vdW-DF-cx run on Ru3Ni (space group Immm), at 1.5 GPa finished: DOS near EF (about ±0.2 eV) = 1.143 states/eV per atom, average Fermi velocity = 3.406 10⁵ m/s
revTPSS run on NbMoN2 (space group P-3m1), uniaxially strained by -3% along [0001] finished: computed energy band gap = 0.0 eV
LDA (VWN) run on RuPt2 (space group Immm) finished: DOS near EF (about ±0.2 eV) = 1.596 states/eV per atom, average Fermi velocity = 3.395 10⁵ m/s
PBEsol run on gamma-Si3N4 (space group Fd-3m), at 15 GPa finished: computed energy band gap = 3.4 eV [observed: Si3N4 (cubic spinel, Fd-3m) at ambient pressure: band gap = 4.8 eV (powder, soft X-ray absorption and emission spectroscopy)]
PBE run on Al4P2AsSb (space group P-42m) finished: direction-averaged hole mass mh (harmonic mean) = 0.248 m0, Hill-averaged shear modulus GH = 39.39 GPa, Young's modulus (Voigt–Reuss–Hill average) = 99.11 GPa, single-crystal elastic constant C11 = 105.0 GPa, single-crystal elastic constant C12 = 50.17 GPa
LDA run on W3MoO12 (space group P4/mmm) (remark: doubtful: the gap is so narrow that the bands may be crossed or inverted) finished: computed smallest direct gap = 0.100 eV
PET-MAD-S 1.6 (machine-learned potential) run on zinc tin trioxide (ZnSnO3) (space group R-3), using the ZnGeO3 cell parameters finished: Hill-averaged shear modulus GH = 74.97 GPa, Young's modulus (Voigt–Reuss–Hill average) = 208.5 GPa, single-crystal elastic constant C11 = 470.4 GPa, single-crystal elastic constant C12 = 323.0 GPa, single-crystal elastic constant C13 = 255.3 GPa, single-crystal elastic constant C33 = 341.6 GPa
SCAN run on TaNbCN (space group P4/mmm) finished: DOS near EF (about ±0.2 eV) = 0.394 states/eV per atom, average Fermi velocity = 8.526 10⁵ m/s